DFT results

Crystal	Space group	Case	Method	Remark	Result	experimental value
Ag2HgGeSe3S	Cm	-	G₀W₀@r2SCAN	-	computed direct–fundamental quasiparticle gap difference (G₀W₀, electron–hole interaction neglected) 0.00 eV	-
tetragonal ordered MgSe0.2S0.8	#139	-	hybrid DFT (HSE06)	-	computed minimum direct band gap 3.66 eV; computed band gap with SOC 3.43 eV	-
hexagonal Sn3Pt2	#194	-	r2SCAN+rVV10	-	magnetic moment 0.0 μB per atom	-
Ac5SnTe4	I4/m	(001) surface	DFT (r2SCAN)	on (001), with the saddle 0.28 eV below the gas	r2SCAN H2O(g) dissociative chemisorption barrier 0.00 eV	-
orthorhombic MoNbB(150) surface	#63	-	DFT (PBEsol)	-	vacuum work function 4.6 eV	-
trigonal MnHgTeO6	#149	-	r2SCAN+U	-	E_f -1.3 eV per atom	-
triclinic CuAg7B24O40	#1	-	r2SCANh	-	volume 9 Å³/atom	-
Ni6Cd2CN	P4/mmm	-	DFT (r2SCAN)	-	shear modulus 69 GPa; modulus of elasticity in tension 187 GPa	-
TaBO4	I41/amd	-	DFT (r2SCAN)	-	depth of the electron polaron state below the conduction band minimum 0.87 eV; energy gain on self-trapping of an excess electron 0.31 eV; B-centered electron polaron level depth 0.00 eV	-
tetragonal ThLa2O4Te	#123	-	DFT (r2SCAN)	-	ρ 7.53 g/cc; formation energy with respect to competing phases 14 meV per atom; cohesive energy of the solid 7.05 eV per atom	-
Ta3Al	Pm-3n	-	r2SCAN+rVV10	-	bulk modulus 189 GPa	-
CdAlSbSe	R3m	-	r2SCAN+rVV10	-	magnetic moment 0.0 μB per atom	-
β-SnB4O7	-	-	DFT (PBEsol)	-	magnetic moment 0.0 μB per atom	-
rhombohedral Lu4Ca3O9	#146	-	hybrid DFT (HSE06)	-	computed bandgap energy 5.4 eV	-
tetragonal CdMg2Se3	#119	-	r2SCAN+rVV10	-	ρ 4.11 g/cc; formation energy with respect to competing phases 18 meV per atom; cohesive energy of the solid 3.38 eV per atom	-
Sr4ZnSi3	Amm2	-	DFT (r2SCAN)	-	bulk modulus 40 GPa	-
CsSb2F7	C2/c	(101) surface	DFT (r2SCAN)	-	surface energy 0.2 J/m^2	-
SnZr2C MAX phase	-	-	DFT (r2SCAN)	-	magnetic moment 0.0 μB per atom	-
tetragonal MnCeGe	#129	-	DFT (r2SCAN)	-	maximum on-site magnetic moment 3.80 μB; spontaneous magnetization 0.00 T; unsigned degree of spin polarisation at EF 0.00 %; energy change from FM to the most stable non-FM ordering -126 meV per magnetic atom	ordered moment 3.15 μB (for Mn, 2 K, neutron powder diffraction)
rhombohedral Al8ScLa3	#160	-	DFT (r2SCAN)	-	volume 21 Å³/atom	-
trigonal MoVC	#156	interstitial beryllium atom (Be(i))	DFT (r2SCAN)	with one C atom pushed out of its site, with the framework broken	Eb of one added Be atom -1.45 eV	-
monoclinic Al7Ga16In8BiO48	#5	-	r2SCANh	-	computed band gap with SOC 2.61 eV; ρ 5.94 g/cc	-
zinc-blende Ge0.5Si0.5	#216	interstitial hydrogen atom (H(i))	DFT (r2SCAN)	-	volume change on inserting one H atom 2.2 Å3; change in total cell magnetisation on addition of one hydrogen atom 0.00 μB	-
trigonal ScTe2	#164	-	r2SCAN+rVV10, harmonic	-	lowest zone-centre optical mode frequency calculated with r2SCAN (negative if imaginary) 87 cm⁻¹; r2SCAN maximum zone-center phonon frequency without the nonanalytic correction 225 cm⁻¹; minimum r2SCAN phonon frequency at cell-doubling zone-boundary points (negative if imaginary) 13 cm⁻¹; most negative vibrational frequency with the r2SCAN meta-GGA (0 if all frequencies are real) 0 cm⁻¹; maximum phonon frequency (r2SCAN) 231 cm⁻¹; r²SCAN mean phonon frequency 124 cm⁻¹	-